DFT results

* ZnPbPAs [I2$_1$2$_1$2$_1$]: PET-OMAD-S (machine-learned potential) polycrystalline shear modulus in the Voigt-Reuss-Hill approximation 21.59 GPa, modulus of elasticity (Hill average) 57.48 GPa, Poisson's ratio (Voigt–Reuss–Hill average) 0.331, longitudinal sound speed in the polycrystalline material 3.677 km s⁻¹, polycrystalline transverse sound velocity 1.847 km s⁻¹, elastic Debye temperature θ$_D$ 211.4 K
* PbMoO3 [Pm-3m], at 20 GPa: PET-OMat-S (machine-learned potential) volume 12.3 Å3/atom
* InBPAs [R3m]: PBEsol formation enthalpy 0.13 eV atom⁻¹
* SnGeRhVTe$_6$, 2D sheet, biaxial in-plane strain ε = +1.2%: PBE (remark: doubtful) ionisation energy 4.91 eV
* tetragonal Pt$_2$Si, (001) in-plane biaxial strain of -1%: PBEsol (remark: without LO-TO splitting) ω$_{max}$(Γ) 352 cm-1
* D019 Ti$_3$Ga [P6$_3$/mmc], +1.5% axial strain along [11$\bar{2}$0] at fixed cross-section: r2SCAN+rVV10 strain-induced change in total energy 2.105 meV atom⁻¹, stress along the uniaxial loading direction (positive for tension) 2.819 GPa
* Au$_4$Cu$_5$Sn$_3$ intermetallic [P3m1]: PBE volume 17.1 Å3/atom
* SnSiO$_4$ [P$\bar{4}$2$_1$m], in the SnGeO$_4$ lattice: r2SCAN elastic Debye temperature θ$_D$ 638.0 K
* nickeline (NiAs) [P63/mmc]: PBEsol volume 13.9 Å3/atom; vs experiment: volume = 14.07 Å³/atom (diffraction)
* Co3PdB2 [Fmm2], no spin: PBE (remark: doubtful: it includes the strain energy of another functional's geometry) energy difference ΔE relative to the calculation started from ferromagnetic (FM) order 59.87 meV per Co atom
* Ta [Fm-3m]: PBEsol volume 18.2 Å3/atom; vs experiment: Ta (P-421m): volume = 18.41 Å³/atom (diffraction)
* wurtzite InSb: PET-OMAD-S (machine-learned potential) polycrystalline shear modulus in the Voigt-Reuss-Hill approximation 19.20 GPa, modulus of elasticity (Hill average) 50.46 GPa, C$_{11}$ 70.97 GPa, C$_{12}$ 34.06 GPa, C$_{13}$ 28.76 GPa, C$_{33}$ 82.62 GPa; vs experiment: InSb (zincblende, F-43m): shear modulus = 24.2 GPa (isotropic polycrystal average), Young's modulus = 61.9 GPa (isotropic polycrystal average)